Calculated properties

Crystal; Symmetry; Case; Theory; Remark; Result; experimental value
ordered Ba₀.₅Sr₀.₅VO₃; Fm3̄m, no. 225; -; PBEsol; -; "calculated density 6.076 g/cm³; nearest-neighbor distance averaged over all atoms 2.093 angstrom; cell length a 7.732 angstrom; average distance from the V site to its 6 nearest neighbors 1.933 angstrom"; -
copper(II) oxide; P4₂/mmc, no. 131; -; PBE; -; "cell length a 2.945 angstrom; cell length c 5.159 angstrom; calculated density 5.904 g/cm³; nearest-neighbor distance averaged over all atoms 1.957 angstrom; shortest Cu nearest-neighbour distance 1.957 angstrom; longest center-to-vertex distance in the Cu coordination polyhedron 1.957 angstrom"; CuO (monoclinic, C2/c): density = 6.4 g/cm³ (298 K)
Hg1 P2 Rb4; R3̄m, no. 166; at the lattice parameters of K₄HgP₂; PBEsol; -; lowest zone-centre optic mode frequency (negative when imaginary) 39.93 cm⁻¹; -
indium sulphide; R3̄, no. 148; -; CHGNet 0.3.0 (machine-learned potential); -; lowest zone-centre optic mode frequency (negative when imaginary) -26.52 cm⁻¹; -
Cd1 Cu2 O4 Sn1; Imm2, no. 44; -; PBEsol; not the ground state; "calculated density 5.699 g/cm³; nearest-neighbor distance averaged over all atoms 1.987 angstrom; cell length a 5.455 angstrom; b 5.508 angstrom; cell length c 8.188 angstrom; average distance from the Cu site to its 4 nearest neighbors 1.932 angstrom"; -
ordered Si₀.₅Ge₀.₅; P3̄m1, no. 164; (0001)-plane biaxial strain: -2.4%; GFN1-xTB (tight binding); -; lowest zone-centre optic mode frequency (negative when imaginary) 44.87 cm⁻¹; -
fcc Fe; Fm-3m; -; PBEsol; not the ground state; "D(E) averaged from about 0.2 eV below to about 0.2 eV above EF 1.598 states/eV per atom; mean Fermi speed 3.777 10⁵ m/s; max. atomic spin moment ms 0.000 μ_B"; ordered moment = 0.7 μB (γ, for Fe, neutron diffraction)
ferrosoferric oxide; F4̄3m, no. 216; -; PBE; -; average volume per atom 10.8 Å3/atom; volume = 10.56 Å³/atom (diffraction)
Nb1 P4 Ta2 W1; P3m1, no. 156; -; PBE; -; D(E) averaged from about 0.2 eV below to about 0.2 eV above EF 0.296 states/eV per atom; -
Fe2 Ni1 Pt1; Pmm2, no. 25; (010)-plane biaxial strain: -1%; EAM (force field); -; "strain energy per atom 2.293 meV atom⁻¹; mean biaxial stress (tension positive) -3.213 GPa"; -
lanthanum(III) oxide; P6/mmm, no. 191; P321 before optimization; PBE; doubtful: it includes the strain energy of another functional's geometry; energy relative to the P3̄m1 phase 207.7 meV atom⁻¹; -
ordered Ge₁.₅Si₁.₅C; P3m1, no. 156; -; PET-OMAD-S (machine-learned potential); -; formation enthalpy 0.93 eV per atom; -
ordered GaAs₀.₅Sb₀.₅; P3m1, no. 156; -; PBEsol; -; formation enthalpy -0.17 eV per atom; -
Al2 La1 Lu1 O6; R3, no. 146; (0001)-plane biaxial strain: +0.5%; PBE; doubtful; effective mass of electrons 5.80 m_e; -
ordered H₂Mg₀.₅Cd₀.₅O₂; -; sheet, both in-plane lattice constants changed by +2%; PBEsol; -; VBM depth below vacuum 4.21 eV; -
zinc telluride; F4̄3m, no. 216; -; PET-OMAD-S+D3(BJ) (machine-learned potential); -; average volume per atom 27.0 Å3/atom; volume = 28.22 Å³/atom (diffraction)
ordered W₀.₅Mo₀.₅SeTe; P3m1, no. 156; (0001)-plane biaxial strain: +1.5%; RPBE; -; theoretical VBM–CBM gap 0.30 eV; -
TaTiWMo; Pmmn; -3% uniaxial strain along [100]; PBEsol; -; average volume per atom 15.8 Å3/atom; -
ordered Cd₀.₈Mg₀.₂Se; I4̄m2, no. 119; -; PET-MAD-S 1.6 (machine-learned potential); -; average volume per atom 28.3 Å3/atom; -
B1 In1 P2; R3m, no. 160; (0001)-plane biaxial strain: +1%; PBE; -; "cell length a 3.720 angstrom; cell length c 18.83 angstrom; calculated density 4.142 g/cm³; nearest-neighbor distance averaged over all atoms 2.143 angstrom; shortest In nearest-neighbour distance 2.455 angstrom; longest center-to-vertex distance in the In coordination polyhedron 2.542 angstrom"; -
In2 Li1 Sn1; Fm3̄m, no. 225; -; r2SCAN; -; D(E) averaged from about 0.2 eV below to about 0.2 eV above EF 0.620 states/eV per atom; -
ordered MgSn₀.₅Ge₀.₅O₃; R3, no. 146; -; WC; doubtful; hole effective mass (harmonic mean over directions) 1.898 m_e; -
As2 Ga2 In1 P1; Imm2, no. 44; -; PBEsol; -; theoretical Eg^dir 0.458 eV; -
Hf2 S6 Ti1; -; sheet, both in-plane lattice constants changed by +1.5%; HSE06; -; CBM depth below vacuum 5.25 eV; -
Ge1 Pd1 Pt1 Si1; Pmn2₁, no. 31; -; PBEsol; -; formation enthalpy -0.60 eV per atom; -
B1 gallium(III) nitride; -; -; PW91; -; hole effective mass (harmonic mean over directions) 0.632 m_e; GaN (wurtzite, P63mc): hole mass = 0.8 m_e
As6 Ga7 P1; R3m, no. 160; (0001)-plane biaxial strain: -3.6%; PBE+D3(BJ); -; hole effective mass (harmonic mean over directions) 0.107 m_e; -
tungsten dinitride; P6₃/mmc, no. 194; -; PBE; -; lowest zone-centre optic mode frequency (negative when imaginary) 121.7 cm⁻¹; -
S4 Ta1 Ti1; P6̄m2, no. 187; -; rev-vdW-DF2; -; D(E) averaged from about 0.2 eV below to about 0.2 eV above EF 0.473 states/eV per atom; -
ordered InP₀.₅As₀.₅; I4̄2d, no. 122; +0.5% [001] uniaxial strain; r2SCAN+D4; -; "strain energy per atom 0.117 meV atom⁻¹; σ (uniaxial, tension positive) 0.280 GPa"; -
karrooite (MgTi2O5); Cmcm; -2% biaxial strain in the (100) plane; PBE; doubtful; hole effective mass (harmonic mean over directions) 1.011 m_e; -
ordered Ba₀.₅Sr₀.₅HfO₃; P4/mmm, no. 123; -; PBE; -; effective mass of electrons 0.49 m_e; -